Computed values

the (101) tetragonal InNi2Ti2 surface [P4_2/mnm] was studied in the study of adsorption in HSE06+D4 (starting from r2SCAN's structures), where its energy change on oxygen adsorption using the HSE06 hybrid functional with Grimme's D4 dispersion equals -1.93 eV, its energy change on nitrogen adsorption using the HSE06 hybrid functional with Grimme's D4 dispersion equals -2.16 eV and its E_ads(N) − E_ads(O) (HSE06+D4) equals -0.23 eV. Within PBEsol-1/2 on O 2p and S 3p, hexagonal calcium zinc oxysulfide (CaZnOS) [P6_3mc] (shells: O 2p S 3p) is found to have an Eg,dir − Eg (PBEsol-1/2, O 2p and S 3p corrected) of 0.00 eV. orthorhombic CuPS [Pnma] was studied in derived from HSE06, and from the study of doping limits (r2SCAN, against HSE06's band edges), where its width of the Fermi-level window between the doping limits equals 2.30 eV. Within r2SCAN+rVV10, the (010) monoclinic Mg3SeTe2 surface [Cc] is found to have an E_surf of 0.51 J m⁻². Within r2SCAN, monoclinic MnPdSb6 [C2/m] is found to have a magnetic moment per atom of 0.00 μB/atom. V_O^× in orthorhombic HfO6Sn2 [Pnnm] was studied in PBEsol, where its change in net magnetic moment per vacancy equals 0.00 μB. In experiments on Ga2Zr (Cmmm), the volume is 17.69 Å³/atom (diffraction). Within r2SCAN+rVV10, orthorhombic Ga2Zr [Cmmm] is found to have a volume per atom of 17.5 Å^3/atom. Within r2SCAN, the (0001) surface of ErTi2Fe9 [R-3m] is found to have an E_surf of 2.29 J m⁻². Within HSE06, Tl2ZnSnSe4 [I-42m] is found to have a heat of formation of -0.55 eV/atom. Within r2SCAN, monoclinic MgN4Ti3 [C2/m] is found to have a modulus of elasticity in shear of 199 GPa and a Young's modulus of elasticity of 476 GPa. Pd3Pt4Zn [C2/m] was studied in r2SCAN, where its magnetic moment per atom equals 0.00 μB/atom. monoclinic O5Pb2W [C2/m] was studied in r2SCAN, where its position of the hole polaron level relative to the valence band edge equals 1.11 eV and its hole self-trapping energy equals 0.36 eV.